Calculated properties

formula	space group	case	functional	remark	result	observed
Hf3Zr2TiCu6	Cmm2	-	DFT (PBEsol)	-	volume 16.1 Å³ per atom	-
Ge2Rh2U	I4/mmm	uniaxially strained by +0.8% along [100]	DFT-LDA	-	calculated band gap 0.00 eV	unstrained Ge2Rh2U (phase not stated): band gap 0 eV (a metal, no gap)
LiNbTe2	P6_3/mmc	-	DFT (PBEsol)	-	lattice constant a 3.716 Å; lattice constant c 14.73 Å; density 6.695 g/cm³; mean distance to the nearest neighbour 2.805 Å	-
Mg2Cu	Fm-3m	on the lattice of Mg2Ni	EAM (force field)	-	longitudinal speed of sound in a polycrystal 3.964 km/s; transverse speed of sound in a polycrystal 1.048 km/s; elastic Debye temperature 126.8 K	-
AlSnV6	Pm-3	-	r2SCAN meta-GGA	-	bulk modulus 169 GPa	-
RuAl2	Fddd	-1% biaxial strain in the (001) plane	r2SCAN meta-GGA	-	lattice constant a 4.660 Å; lattice constant b 7.900 Å; lattice constant c 8.826 Å; density 6.340 g/cm³; mean distance to the nearest neighbour 2.573 Å; shortest distance from Ru to its first shell of neighbours 2.573 Å	RuAl2 (orthorhombic TiSi2 type, Fddd): a = 8.011, b = 4.716, c = 8.788 Å (ceramic, powder XRD, on the paper's own axes); unstrained RuAl2 (Fddd): density 6.206 g/cm³ (X-ray)
PtSSe3Sn	P3m1	-	DFT-LDA	doubtful: the gap is so narrow that the bands may be crossed or inverted	calculated smallest direct gap 1.024 eV	-
1T-HfSe2	-	uniaxially strained by +3% along [1-100]	HSE06+D3	-	lattice constant a 3.816 Å; lattice constant c 6.303 Å; density 7.155 g/cm³; mean distance to the nearest neighbour 2.661 Å; shortest distance from Se to its first shell of neighbours 2.661 Å; longest distance from Se to its first shell of neighbours 2.688 Å	unstrained HfSe2 (CdI2 type, P-3m1): a = 3.748 Å; unstrained HfSe2 (P-3m1): density 7.46 g/cm³
Pb7S8Sn	Fm-3m	-	MACE-MPA-0 (machine-learned potential)	-	longitudinal speed of sound in a polycrystal 3.448 km/s; transverse speed of sound in a polycrystal 1.877 km/s; elastic Debye temperature 207.8 K	-
La3Sb5Ti	P6_3/mcm	uniaxially strained by -3% along [11-20]	LAK	doubtful	density of states within about 0.4 eV of the Fermi level 0.366 states/eV per atom	-
C4TaTi2V3	P-3m1	-	HSE06 hybrid DFT	-	net magnetic moment 0.26 μB per atom	-
BaAu2AlSn	P4/nmm	-	r2SCAN meta-GGA	-	formation energy -0.66 eV per atom	-
CrB-type NbB	Cmcm	+1.5% biaxial strain in the (001) plane	PET-MAD-S 1.6 (machine-learned potential)	-	volume 11.7 Å³ per atom	unstrained NbB (Cmcm): volume 11.39 Å³/atom (diffraction)
SnAlF5	Immm	-	TM	doubtful: it includes the strain energy of another functional's geometry	formation energy -3.01 eV per atom	-
GdSc2ZnN	P4/mmm	-	r2SCAN meta-GGA	-	volume 18.7 Å³ per atom	-
LiAg2TaSe4	I-4	-4.5% uniaxial strain along [100], other dimensions held	SCAN0	-	calculated smallest direct gap 3.385 eV	-
Mg2AgAu3Zn10	Cm	-	HSE06 hybrid DFT	-	formation energy -0.17 eV per atom	-
Ag2MgS4Si	Pmn2_1	fixed Ag2CdSiS4 cell	DFT (PBEsol)	-	mean electron effective mass 0.22 electron masses	-
CoLa2Pb4Ru3	P-4m2	-	HSE06 hybrid DFT	-	formation energy -0.02 eV per atom	-
O6SbScZn2	R3	-	MACE-MPA-0 (machine-learned potential)	-	bulk modulus 159 GPa	-
BaNaSbZn	F-43m	fixed NaBaHgSb cell	DFT-LDA	doubtful	hole mass (harmonic mean over directions) 1.394 m_e	-
O4Ti2Zn	Fd-3m	(111) biaxial strain, ε_∥ = +2%, ε_⊥ = 0	r2SCAN meta-GGA	-	mean distance to the nearest neighbour 2.014 Å; shortest distance from O to its first shell of neighbours 1.992 Å; longest distance from O to its first shell of neighbours 2.070 Å	-
ordered Cs0.5K0.5ZnSb0.75P0.25	Cm	uniaxially strained by +0.8% along [001]	DFT (PBEsol)	-	volume 31.2 Å³ per atom	-
cementite-type CNi3	-	-	AM05	doubtful: it includes the strain energy of another functional's geometry	formation energy 0.02 eV per atom	CNi3 (R-3c): formation enthalpy 9 kcal/mol (298 K)
AlCaCuSe3	Cm	-	AM05	-	volume 25.6 Å³ per atom	-
IrMg2O6Zn	R3	-	r2SCAN meta-GGA	-	volume 10.4 Å³ per atom	-
Au2Se	Pn-3m	-	AM05	-	mean electron effective mass 0.29 electron masses	-
TaB	Cmcm	+1% biaxial strain in the (001) plane	WC	-	calculated band gap 0.00 eV	unstrained TaB (Cmcm): band gap 0 eV (a metal, no gap)
BGaP2	P3m1	+0.8% biaxial strain parallel to (11-20)	DFT-LDA	-	volume 15.7 Å³ per atom	-
MoNi7	P-6m2	-	DFT-LDA	-	formation energy -0.03 eV per atom	-
GaGeSb	P-3m1	-	PET-MAD-S 1.6 (machine-learned potential)	without LO-TO splitting	highest zone-center phonon frequency 261 cm⁻¹	-
MgSc3S	Cmmm	-	DFT (PBEsol)	-	formation energy -0.75 eV per atom	-